{"formula": "Sr6GaN5", "sg": "P63/mcm", "xc": "hybrid DFT (HSE06)", "theoretical least direct gap [eV]": 1.17}
{"formula": "MnP-type RhAs", "experimental value": "volume 15.09 Å³/atom (diffraction)", "xc": "DFT (r2SCAN)", "volume [Å³ per atom]": 16}